Calculated properties

Q: What does HSE06 hybrid DFT give for Li3TaSe3S in Cm?
A: The atomic volume is 24.3 Å³/atom.

Q: What does DFT (PBEsol) give for Hg₄Cu₃Au in P4/mmm, tetragonal (on the lattice of AuCu3Zn4)?
A: The calculated Eg is 0.00 eV.

Task: estimate the DFT (PBEsol) result for PtLi₂K₂O₄ in C2/m, monoclinic.
Answer: lowest optical phonon frequency at Γ (imaginary shown as negative) 84.96 cm-1, average ε∞ 4.436 and mean long-wavelength refractive index 2.106

Q: What does BEEF-vdW give for LiNiO2 in P21/c?
A: The highest spin moment of any atom is 0.735 Bohr magnetons.

Task: estimate the DFT (PBEsol) result for Al₂CO in P4̄m2, tetragonal.
Answer: bulk modulus 156 GPa

Task: estimate the SevenNet-0 (machine-learned potential) result for BaSr3O4 in Pm-3m (+2% biaxial strain in the (001) plane).
Answer: lowest optical phonon frequency at Γ (imaginary shown as negative) 35.94 cm-1

Task: estimate the SevenNet-0 (machine-learned potential) result for RuMoTi₂ in P4/mmm, tetragonal.
Answer: lowest optical phonon frequency at Γ (imaginary shown as negative) 83.06 cm-1

Task: estimate the DFT (PBEsol) result for Ba₂TeO in P4/mmm, tetragonal.
Answer: atomic volume 33.5 Å³/atom
In experiments on Ba2TeO (P4/nmm), the volume is 31.49 Å³/atom (200 K, diffraction).

Task: estimate the HSE06 hybrid DFT result for ordered Rb₀.₅K₁.₅NaAs in P3m1, trigonal.
Answer: formation enthalpy -0.41 eV/atom

Task: estimate the DFT (PBEsol) result for RuW₄Ta in P3̄m1, trigonal.
Answer: bulk modulus 303 GPa

Q: What does HISS give for NbAg in P4/nmm?
A: The density of states within about 0.2 eV of the Fermi energy is 0.586 states/eV per atom.

Q: What does PBEsol+D3(BJ)+U give for ZnSrO₂ in R3̄m, rhombohedral (at 6 GPa)?
A: The calculated min. direct gap is 2.974 eV.
Experiment gives ZnSrO2 (Pnma) a band gap of 3.95 eV (nanostructure, optical absorption edge).

Task: estimate the PET-OMAD-S (machine-learned potential) result for AlTa₈ in I4/mmm, tetragonal.
Answer: formation enthalpy -0.03 eV/atom

Task: estimate the r²SCAN+D3(BJ) result for CS₂ in Pa3̄, cubic.
Answer: formation enthalpy 0.20 eV/atom

Q: What does PET-OMat-S (machine-learned potential) give for Al₂AgZn in P4/mmm, tetragonal?
A: The lowest optical phonon frequency at Γ (imaginary shown as negative) is 48.46 cm-1.

Q: What does RPA@r²SCAN give for IrNaAg₂H₆ in Fm3̄m, cubic?
A: The formation enthalpy is 0.09 eV/atom.

Task: estimate the LAK result for K₂RbH₂F in I4/mmm, tetragonal (+1.5% biaxial strain in the (001) plane, other dimensions held).
Answer: ΔE vs. the undeformed cell 1.302 meV per atom and half-trace of the in-plane stress tensor (compression negative) 0.822 GPa

Q: What does PET-OMat-S (machine-learned potential) give for NiFe₂Mn in I4/mmm, tetragonal?
A: The second-order elastic constant C44 is 120.3 GPa, the Poisson's ratio (Voigt–Reuss–Hill average) is 0.275, the longitudinal wave velocity of the polycrystalline aggregate is 5.725 km s⁻¹, the transverse wave speed cT in a polycrystalline solid is 3.191 km s⁻¹ and the Debye temperature from elastic wave velocities is 471.0 K.

Task: estimate the TASK result for PbNa₂Br₄ in Cmmm, orthorhombic (remark: doubtful).
Answer: hole effective mass (harmonic mean over directions) 1.548 m₀

Q: What does DFT (PBEsol) give for Al₂CoLaAg in P4/mmm, tetragonal?
A: The formation enthalpy is -0.22 eV/atom.

Task: estimate the HSE06 hybrid DFT result for ordered Al₀.₆Ga₀.₄Sb₀.₄As₀.₆ in Cm, monoclinic (+1% biaxial strain in the (001) plane).
Answer: atomic volume 25.6 Å³/atom

Task: estimate the HSE12s result for InYH₆ in R3̄m, rhombohedral.
Answer: calculated Eg 0.00 eV

Q: What does r2SCAN meta-GGA give for CsSeO4 in P-1?
A: The lowest optical phonon frequency at Γ (imaginary shown as negative) is 40.19 cm-1, the average ε∞ is 2.513 and the mean long-wavelength refractive index is 1.585.

Q: What does HSE06 hybrid DFT give for Sr₆Te₅Se in C2/m, monoclinic?
A: The calculated Eg is 2.52 eV.